Computed values

Crystal & Symmetry & System & Functional & Calculated electronic band gap [eV] & lab value \\
\hline
CdZnS2 & P3m1 & +0.5% biaxial strain in the (0001) plane & DFT (LDA) & 1.23 & - \\
B3BaLiS6 & Cc, #9 & - & HSE06@PBE & 3.90 & - \\
O6Pb2SnTi & Pmm2, #25 & +2.25% shear deformation between [100] and [010] & GW (G0W0@PBEsol) & 3.26 & - \\
PbSe2Zn & - & two-dimensional structure, isotropic in-plane strain of +1.5% & PBE0@PBE & 2.19 & - \\
AgCs3S & P63/mmc, #194 & - & HSE06@PBE & 2.31 & - \\
Cu4S4Ti & I-42m, #121 & - & optB88-vdW & 1.44 & - \\
CaHfO6SnSr & F-43m, #216 & - & HSE06@PBE & 5.62 & - \\
tetragonal PbTiO3 & P4mm & - & hybrid DFT (HSE06) & 3.25 & - \\
LaMnSi2 & Cmcm, #63 & -3% isotropic strain within the (100) plane & DFT-PBEsol & 0.00 & - \\
BaAg2Se2 & P-3m1 & - & HSEsol & 1.47 & - \\
arsenous iodide (AsI3) & - & two-dimensional structure & hybrid DFT (HSE06) & 2.92 & - \\
BiCuO4Sm & I4mm, #107 & uniaxial [100] strain of +2.4% & DFT-PBE & 0.00 & - \\
CdZn2Te3 & P63mc & - & HSE06@PBE & 1.73 & - \\
O6PbSrTi2 & Fm-3m, #225 & keeping the BaSrTi2O6 lattice & DFT-PBEsol & 1.86 & Pb0.5Sr0.5TiO3 (alloy): optical gap 3.55 eV (film) \\
AlB7N8 & Imm2, #44 & - & SCAN & 2.53 & - \\
Ta6NbC7 & R-3m & at 3 GPa & DFT (r2SCAN) & 0.00 & - \\
Cu3In2O6Sc & C2/m, #12 & uniaxial [100] strain of -0.75% & DFT-PBE & 0.81 & - \\
ordered Zn0.25Cd0.75O & Pm-3m, #221 & - & DFT (r2SCAN) & 0.00 & Zn0.25Cd0.75O (alloy, Fm-3m): optical gap 2.8 eV \\
HgS & Cmcm & - & LDA (VWN) & 0.00 & HgS (phase not stated): band gap 2.0 eV (pigment vermilion) \\
AlBN2 & P-6m2, #187 & - & HSE06@PBE & 3.78 & - \\
wurtzite gallium monoarsenide & P63mc, #186 & +1% isotropic strain within the (10-10) plane & GW (G0W0@PBE) & 1.11 & unstrained GaAs (F-43m): band gap 1.42 eV (298 K, direct) \\
Ag2S4WZr & P3m1, #156 & at 1.5 GPa & PBE+D3(BJ) & 0.00 & - \\
Sn3GeO8 & Immm & +1.5% uniaxial strain along [010] & DFT-PBE & 0.63 & - \\
Al5Cu2Ni2Rh & Cm, #8 & +1.5% shear deformation between [001] and [010] & DFT-PBEsol & 0.00 & - \\
N2VZr & P-3m1, #164 & -4.5% (0001) biaxial strain, out-of-plane dimension fixed & DFT (LDA) & 0.00 & - \\
ordered W0.5Mo0.5S2 & P-6m2, #187 & - & GW (G0W0@PBE) & 1.33 & W0.5Mo0.5S2 (alloy, P63/mmc): band gap 1.4 eV (photoluminescence at ambient conditions) \\
Ni2Ge & Pnma & -3% biaxial strain in the (100) plane, other dimensions held & PBEsol+SOC & 0.00 & - \\
ordered Ge0.1Si0.9 & Imm2, #44 & - & DFT (LDA) & 0.44 & - \\
Al8Cu4Y & I4/mmm, #139 & uniaxial [110] strain of +3% & DFT-PBE & 0.00 & - \\
ordered CdS0.5Se0.5 & P3m1, #156 & - & LAK & 1.38 & - \\
TaNbN2 & P-6 & - & LDA (VWN) & 0.00 & - \\
α-plumbous oxide & P4/nmm, #129 & -1.5% isotropic strain within the (001) plane & hybrid DFT (HSE06) & 1.88 & unstrained PbO (tetragonal alpha-PbO, P4/nmm): band gap 1.9 eV (optical measurement) \\